Computed values

[DFT (r2SCAN)] AgBiBr6Rb2 in Fm-3m: energy of formation = -1.2 eV per atom
[DFT (PBE)] MgTe in Pm-3n: density = 2.95 g/cm³, energy above competing phases = 83 meV/atom, cohesive energy = 2.76 eV/atom [experiment: MgTe (phase not stated): cohesive energy = 132 kcal/mol, or 2.86 eV per atom (four-coordinate structure); MgTe (wurtzite, P63mc): density = 3.85 g/cm³]
[DFT (r2SCAN)] InSc2 in P63/mmc: net moment = 0.3 μB per atom
[DFT (PBE)] AgF3Ni in P63/mmc: largest atomic moment = 1.62 μB, magnetisation = 0.00 T, lead of parallel spins over the best other order = -2 meV per magnetic atom
[DFT (r2SCAN)] BiCs2F6Rb in Fm-3m: energy of formation = -2.8 eV per atom
[DFT (r2SCAN)] SrMnFeO4 in Cc: volume = 14 Å³ per atom
[DFT (PBE)] LaRbSe2 in R-3m: density = 4.57 g/cm³, energy above competing phases = -139 meV/atom, cohesive energy = 4.37 eV/atom
[r2SCAN+U+rVV10] Cl2Mo in C2/m: calculated least direct gap = 3.57 eV
[r2SCAN+U] KCoAsO4 in R-3: volume = 15 Å³ per atom
[hybrid DFT (HSE06)] AgAl3As2Se2 in P-4m2: calculated least direct gap = 2.07 eV
[DFT (r2SCAN)] CdGeSr in P63/mmc: volume = 27 Å³ per atom
[DFT (r2SCAN)] La5Al8 in I-4m2: volume = 27 Å³ per atom
[DFT (r2SCAN)] O4Sn2Th in I4/mmm: density = 7.50 g/cm³, energy above competing phases = 72 meV/atom, cohesive energy = 5.93 eV/atom
[r2SCAN+U] Mn2O3 in Imm2: largest atomic moment = 3.41 μB, magnetisation = 1.71 T, size of the spin polarisation at Fermi level = 100 %, lead of parallel spins over the best other order = 35 meV per magnetic atom [experiment: Mn2O3 (Pbca): ordered moment = 3.5 μB (for Mn, 2 K, neutron powder diffraction)]
[DFT (r2SCAN)] Cs3NbO6 in C2: density = 4.41 g/cm³, energy above competing phases = 24 meV/atom, cohesive energy = 4.41 eV/atom
[DFT (r2SCAN)] BCdNi2 in C2/m: density = 8.83 g/cm³, energy above competing phases = 77 meV/atom, cohesive energy = 4.28 eV/atom, states at Fermi level = 0.38 per eV per atom